First-principles data

| Compound | Symmetry | Theory | Remark | Result | measured |
|---|---|---|---|---|---|
| In$_2$Pt$_9$Y | P4/mmm | DFT-r2SCAN | - | C$_{11}$ 278 GPa; C$_{12}$ 170 GPa; C$_{13}$ 173 GPa; C$_{33}$ 278 GPa; C$_{44}$ 87.8 GPa; C$_{66}$ 82.6 GPa | - |
| AlTi$_3$ | Pm-3n | DFT-r2SCAN | - | C$_{11}$ 204 GPa; C$_{12}$ 64.7 GPa; C$_{44}$ 55.3 GPa | - |
| NbCu$_2$Se$_4$ | P-42m | DFT-HSE06 | - | magnitude of the largest Se magnetic moment within atomic spheres 0.13 μB; magnitude of the largest Cu magnetic moment within atomic spheres 0.12 μB | - |
| Dy$_2$PrK$_3$O$_6$ | C2/m | r²SCAN shifted to the HSE06 gap | 4f levels left out | energy at which direct absorption first reaches 1 per micrometre 5.43 eV; calculated offset of the absorption onset above the band gap 0.12 eV; energy at which direct absorption first reaches 10 per micrometre 5.62 eV; direct-transition absorption coefficient α(589 nm) 0.00 per μm; theoretical maximum power conversion efficiency of a 0.5 μm thick solar cell from direct absorption 0.0 % | - |
| ordered Ta$_{0.5}$Nb$_{0.5}$ON | C2/m | r²SCAN with spin–orbit coupling | - | valence-band spin-splitting energy 0.00 meV; valence-band spin-splitting coefficient α 0.00 eV Å; conduction-band spin splitting 0.00 meV; k-linear conduction-band spin-splitting coefficient 0.00 eV Å | - |
| PdRh$_6$Ti$_5$ | Immm | DFT-r2SCAN | - | mean Bader charge on titanium atoms 1.51 e; mean Bader charge on rhodium atoms -1.16 e; mean Bader charge on palladium atoms -0.58 e | - |
| RuKFr$_2$F$_6$ | Fm-3m | DFT-r2SCAN | - | net magnetic moment μ 0.10 μB per atom | - |
| GdFeO3 | Pnma | r²SCAN+U | - | formation energy -2.81 eV per atom | formation enthalpy -1360 kJ/mol (298.15 K, solid-state electrochemical cells and DSC) |
| ZrMo5 | C2/m | DFT-r2SCAN | - | reflectivity for light of wavelength 450 nm 58 %; reflectivity for light of wavelength 550 nm 61 %; reflectivity for light of wavelength 633 nm 61 %; reflectivity for light of wavelength 650 nm 62 % | - |
| In$_2$O$_3$ | P6$_3$/mmc | r²SCAN shifted to the HSE06 gap | - | calculated offset of the absorption onset above the band gap 0.50 eV; energy at which direct absorption first reaches 10 per micrometre 3.48 eV; direct-transition absorption coefficient α(589 nm) 0.00 per μm; theoretical maximum power conversion efficiency of a 0.5 μm thick solar cell from direct absorption 7.0 % | - |
| Ga$_3$V$_2$Ti$_4$ | C2/m | DFT-r2SCAN | With all its spins parallel, the crystal lies 79 meV per spin above this order in r2SCAN, which is far less than in the model. So its spins don't follow the model, and none of these values can be relied on | average on-site plus induced spin moment μ$_s$ per V 2.01 μB | - |
| MnNb$_3$B$_7$ | Cmcm | DFT-r2SCAN | - | d ln M/d ln V 3.77; B 277 GPa | - |
| CoFe$_{10}$VY | Imm2 | r²SCAN with spin–orbit coupling | - | MAE per unit volume 0.52 MJ/m³; magnetocrystalline anisotropy energy 0.046 meV per magnetic atom; magnetocrystalline anisotropy field μ₀H_A 0.79 T; magnetic hardness parameter 0.49; theoretical maximum energy product 537 kJ/m³; spin part of the magnetisation 1.64 T | - |
| Ir$_{12}$LaB$_6$ | R-3m | DFT-r2SCAN | - | plasma frequency 2.60 eV; rms band velocity at the Fermi level 2.06 ×10⁵ m/s; product of electrical resistivity ρ and carrier mean free path λ 16.8 ×10⁻¹⁶ Ω m²; lowest Drude plasma frequency 2.54 eV; maximum plasma frequency 2.70 eV; ρλ product along the best axis 16.2 ×10⁻¹⁶ Ω m² | - |
| CaRh6Si3As | P-6m2 | DFT-r2SCAN | - | number of 4p electrons per arsenic atom in filled states 3.3; occupied As 4p band centre relative to E$_F$ -5.69 eV | - |
| C8H10ClNO3 | P-1 | r²SCAN+rVV10 | - | formation energy -0.41 eV per atom | - |
| AgZnGa2 | P4/mmm | DFT-r2SCAN | - | reflectance dip wavelength 620 nm; R at the reflectance dip 76 % | - |
| IOF$_3$ | P2$_1$2$_1$2$_1$ | r²SCAN+rVV10 | - | electron effective mass along c 0.73 mₑ; electron effective mass along the b axis 1.3 mₑ; electron effective mass along a 1.4 mₑ | - |
| BiCo(PO4)2 | P-3m1 | r²SCAN+U | - | electron eff. mass (ab plane) 4.4 mₑ; electron effective mass along c 12 mₑ | - |
| AlZnAgCu | P4mm | DFT-r2SCAN | - | formation energy -0.09 eV per atom | - |
| Ta$_9$O$_{25}$As | I-4 | r²SCAN shifted to the HSE06 gap | - | refractive index for 589 nm light polarised normal to the c axis 2.12; n$_c$(589 nm) 2.07 | - |
| gamma-Ag2WO4 | Fd-3m | DFT-HSE06 | - | calculated electronic band gap 3.31 eV | band gap 3.21 eV (powder, diffuse reflectance) |
| ScMg3 | Pm-3m | DFT-r2SCAN | - | density of states at the Fermi energy 0.97 per eV per atom | - |
| IrCr$_2$N | R3m | DFT-r2SCAN | metallic, and in good metals electrons carry most of the heat | B/G 1.49; longitudinal sound velocity 6.14 km s⁻¹; shear sound velocity 3.66 km s⁻¹; average acoustic velocity 4.05 km s⁻¹; Debye characteristic temperature 540 K; amorphous limit of the lattice thermal conductivity 1.5 W/m·K | - |
| In$_3$AuY$_3$Ge$_2$ | P-62m | DFT-r2SCAN | - | absorptive part of the interband relative permittivity at 0.5 eV 58; absorptive part of the interband relative permittivity at 0.75 eV 40; absorptive part of the interband relative permittivity at 1 eV 30; absorptive part of the interband relative permittivity at 1.25 eV 31; absorptive part of the interband relative permittivity at 1.5 eV 27; absorptive part of the interband relative permittivity at 2 eV 22 | - |
| Rb$_6$TeI$_2$Br$_2$ | C2/m | r²SCAN+rVV10 | - | closest Rb–Br contact distance 3.40 Å; closest Rb–Te contact distance 3.44 Å; closest Rb–I contact distance 3.65 Å | - |
| WAg$_3$Cl$_8$ | C222 | r²SCAN+U+rVV10 | - | number of 4d electrons per silver atom in filled states 9.9; band center ε_4d − E$_{VBM}$ of occupied Ag states -2.46 eV; number of 5d electrons per tungsten atom in filled states 4.1; number of 3p electrons per chlorine atom in filled states 5.4; band center ε_3p − E$_{VBM}$ of occupied Cl states -3.32 eV | - |
| C$_9$H$_9$FN$_2$O | P-1 | DFT-HSE06 | - | calculated electronic band gap 3.86 eV | - |
| WIn$_2$O$_6$ | P2/c | DFT-r2SCAN | - | number of 2p electrons per oxygen atom in filled states 4.9; band center ε_2p − E$_{VBM}$ of occupied O states -2.50 eV | - |
| InZnGdTe$_3$ | Cmcm | r²SCAN+rVV10 | - | electric field gradient V$_{zz}$ at Gd 4.47 ×10²¹ V/m²; asymmetry parameter η of the Gd EFG tensor 0.51; modulus of the gadolinium nuclear quadrupole coupling e²Qq/h 137 MHz; maximum gadolinium nuclear quadrupole resonance (NQR) frequency 71.5 MHz; electric field gradient V$_{zz}$ at Zn -1.87 ×10²¹ V/m²; asymmetry parameter η of the Zn EFG tensor 0.72 | - |
| Mn$_2$Hf$_3$Si$_4$ | C2/m | DFT-r2SCAN | - | C$_{11}$ 183 GPa; C$_{12}$ 118 GPa; C$_{13}$ 60.7 GPa; C$_{22}$ 219 GPa; C$_{23}$ 78.7 GPa; C$_{33}$ 292 GPa | - |
| TlBaCu2Cl6 | C2/c | r²SCAN+U+rVV10 | - | closest Cu–Cl contact distance 2.21 Å; closest Ba–Cl contact distance 3.09 Å; closest Tl–Cl contact distance 3.16 Å | - |